Simulation summary

Ba<sub>2</sub>H<sub>3</sub>NO<sub>6</sub> (space group No. 189) by DFT (PBEsol) -> lowest optical phonon at the zone centre (negative if imaginary) -47.32 cm⁻¹, mean electronic relative permittivity 2.979, long-wavelength refractive index (mean over directions) 1.726, birefringence (extraordinary less ordinary index) -0.052; vs experiment: size of the birefringence = 0.08 (at 589.6 nm, retardation in a polarizing microscope)
Ga<sub>4</sub>Se<sub>3</sub>S (space group No. 187) by PET-MAD-S 1.6+D3(BJ) (machine-learned potential) -> lowest optical phonon at the zone centre (negative if imaginary) 13.76 cm⁻¹
GaSc<sub>2</sub>Y<sub>3</sub>N<sub>6</sub> (space group No. 8) by SevenNet-0 (machine-learned potential) -> lowest optical phonon at the zone centre (negative if imaginary) 47.34 cm⁻¹
SnGe (space group No. 119) by DFT (PBEsol) -> lowest optical phonon at the zone centre (negative if imaginary) 59.57 cm⁻¹
Ru<sub>4</sub>LaGdSi<sub>4</sub> (space group No. 65) by MACE-MPA-0 (machine-learned potential) -> lowest optical phonon at the zone centre (negative if imaginary) 82.62 cm⁻¹
In2GaP3 (space group Imm2) by r2SCAN meta-GGA -> lowest optical phonon at the zone centre (negative if imaginary) 70.38 cm⁻¹
GeSi<sub>7</sub> (space group No. 25) by DFT (PBEsol) -> lowest optical phonon at the zone centre (negative if imaginary) 105.5 cm⁻¹
GeSi<sub>2</sub> (space group No. 119), uniaxial strain ∥ [001]: +2%, transverse dimensions constant by PET-OMAD-S (machine-learned potential) -> lowest optical phonon at the zone centre (negative if imaginary) 96.29 cm⁻¹
ZnSiN<sub>2</sub> (space group No. 156) by DFT-LDA -> lowest optical phonon at the zone centre (negative if imaginary) 169.5 cm⁻¹
SnPbF<sub>2</sub>Br<sub>2</sub> (space group No. 99) by PET-MAD-S 1.6 (machine-learned potential) -> lowest optical phonon at the zone centre (negative if imaginary) -84.99 cm⁻¹
LaOF (space group No. 129) by DFT (PBEsol) -> lowest optical phonon at the zone centre (negative if imaginary) 82.90 cm⁻¹, mean electronic relative permittivity 4.240
TaZrSi<sub>2</sub> (space group No. 26) by PET-OMat-S (machine-learned potential) -> lowest optical phonon at the zone centre (negative if imaginary) 88.50 cm⁻¹
NaSnN (space group P63mc) by DFT (PBEsol) -> lowest optical phonon at the zone centre (negative if imaginary) 36.55 cm⁻¹, mean electronic relative permittivity 8.392, long-wavelength refractive index (mean over directions) 2.897
GeSi5N8 (space group Pm), +3% uniaxial strain along [010], other dimensions held by GFN1-xTB (tight binding) -> lowest optical phonon at the zone centre (negative if imaginary) 124.7 cm⁻¹
Cs2PdI6 (space group Fm-3m) by PET-MAD-S 1.6+D3(BJ) (machine-learned potential) -> lowest optical phonon at the zone centre (negative if imaginary) 35.79 cm⁻¹
gray selenium (Se), uniaxially strained by -1.5% along [11-20] by PBE+D3(BJ) -> lowest optical phonon at the zone centre (negative if imaginary) 126.8 cm⁻¹